compound & symmetry & case & theory & remark & volume per atom [Å3/atom] & experiment \\
\hline
LiCrF$_{3}$ & P2$_{1}$3 & - & GGA-PBEsol & - & 11.1 & - \\
HfTaSe$_{4}$ & C2/m & (001) in-plane biaxial strain of -1% & PBE+D3(BJ) & - & 22.1 & - \\
MgZnO$_{2}$ & P3m1 & (0001) in-plane biaxial strain of -1.2% & rigid-ion Morse (force field) & - & 11.7 & - \\
wurtzite BP & P63mc & -1% biaxial strain in the (0001) plane & GGA-PBE & - & 11.5 & unstrained BP (F-43m): volume 11.77 Å³/atom (diffraction) \\
Sr2HfTiO6 & Amm2 & - & r²SCAN & - & 13.1 & - \\
CsCl-type RuSi & - & - & CHGNet 0.3.0 (machine-learned potential) & - & 12.7 & - \\
Mn$_{4}$Ru$_{2}$Co$_{9}$Si$_{5}$ & R$\bar{3}$m & - & GGA-PBE & - & 11.5 & - \\
In$_{2}$Al$_{2}$N$_{3}$Sb & P3m1 & pressurized to 2 GPa & LDA & - & 15.6 & - \\
In2GaAlO6 & Cm & +2% biaxial strain in the (001) plane & r²SCAN & - & 11.9 & - \\
CaCdMo$_{2}$O$_{8}$ & I$\bar{4}$ & (100) in-plane biaxial strain of -1% & SevenNet-l3i5 (machine-learned potential) & - & 13.2 & - \\
Bi$_{3}$Se$_{4}$Br & C2/m & - & SevenNet-l3i5 (machine-learned potential) & - & 30.7 & - \\
AlBN$_{2}$ & P$\bar{6}$m2 & - & optB88-vdW & - & 11.3 & - \\
AgCuBi$_{2}$ & Immm & - & GGA-PBE & - & 24.8 & - \\
SnGe & Imm2 & (010) in-plane biaxial strain of +2% & GGA-PBE & - & 30.8 & - \\
TiSiO$_{4}$ & F$\bar{4}$3m & - & PBE+U & - & 21.0 & - \\
YTlOSe & Pmm2 & (010) in-plane biaxial strain of +0.8% & PET-MAD-S 1.6 (machine-learned potential) & doubtful: it relaxed to a cell whose proportions differ from the given one's by over 8% & 28.8 & - \\
Sb & Pm-3m & - & rSCAN & - & 29.6 & volume 31.55 Å³/atom (diffraction) \\
Ga$_{3}$Al$_{3}$P$_{4}$As$_{2}$ & Pmm2 & - & r²SCAN & - & 21.2 & - \\
In$_{2}$Si$_{2}$O$_{7}$ & C2/m & (100) in-plane biaxial strain of +2.25% & PBE+D3(BJ) & - & 12.6 & unstrained In2Si2O7 (C2/m): volume 11.89 Å³/atom (300 K, diffraction) \\
NiIr$_{2}$ & Immm & - & GGA-PBEsol & - & 12.9 & - \\
B20 CoSi & - & - & GGA-PBE & - & 10.9 & - \\
Pt$_{8}$GeSi$_{3}$ & P2/m & (001) in-plane biaxial strain of +1% & GGA-PBEsol & - & 15.7 & - \\
YSc$_{2}$In$_{2}$N$_{5}$ & Imm2 & (001) in-plane biaxial strain of +0.8% & GGA-PBEsol & - & 12.5 & - \\
NbMoCN & P3m1 & +2% axial strain in the [1$\bar{1}$00] direction & GGA-PBEsol & - & 10.6 & - \\